DFT results

| Compound | Symmetry | System | Theory | Remark | Volume [Å³/atom] | observed |
|---|---|---|---|---|---|---|
| CI2Se4 | Pna21 | at 4 GPa | HSE06+D3 | - | 25.2 | - |
| Al2B3As3Sb2 | Imm2 | +3% uniaxial strain along [010] | PBEsol | - | 19.0 | - |
| orthorhombic strontium copper selenide SrCuSe2 | Cmcm, orthorhombic | biaxial ε_∥ = -2.4%, (001) plane | r2SCAN | - | 25.3 | - |
| wolframite-type NiMoO4 | P2/c, monoclinic | -0.8% [010] uniaxial strain | PBEsol | - | 10.2 | - |
| Ga3Al3P4Sb2 | P3m1 | - | PBEsol+SOC | - | 23.0 | - |
| tetragonal intermetallic Ni5Pd | P4/mmm, tetragonal | - | LDA | - | 10.8 | - |
| Hf2STe3 | C2/m | - | r²SCAN+D3(BJ) | - | 30.2 | - |
| trigonal intermetallic IrCo5Ni4 | P3m1, trigonal | under 7.5 GPa | PBEsol | - | 10.7 | - |
| orthorhombic PdCuBiSeS | Cmc2_1, orthorhombic | - | PBEsol | - | 20.4 | - |
| rhombohedral B3Al5As3P5 | R3m, rhombohedral | - | r2SCAN | - | 18.0 | - |
| tetragonal intermetallic Ti2Nb2MoNi | P4mm, tetragonal | biaxial ε_∥ = +1.5%, (110) plane | PBEsol | - | 15.6 | - |
| hcp Cu | P63/mmc | +3% biaxial strain in the (0001) plane | PBEsol | - | 11.8 | unstrained Cu (Fm-3m): volume 11.79 Å³/atom (293 K, diffraction) |
| cubic K2TeCl6 | Fm-3m, cubic | - | PBEsol | doubtful | 28.4 | volume 28.96 Å³/atom (diffraction) |
| tetragonal intermetallic Au2AgSn | P4/mmm, tetragonal | - | HSE06 | - | 19.3 | - |
| tetragonal Sr2NiO3Br | P4/nmm, tetragonal | - | PET-OMat-S (machine-learned potential) | - | 18.0 | - |
| Cs4CdZnGe2 | C2/m | - | PBEsol | - | 38.2 | - |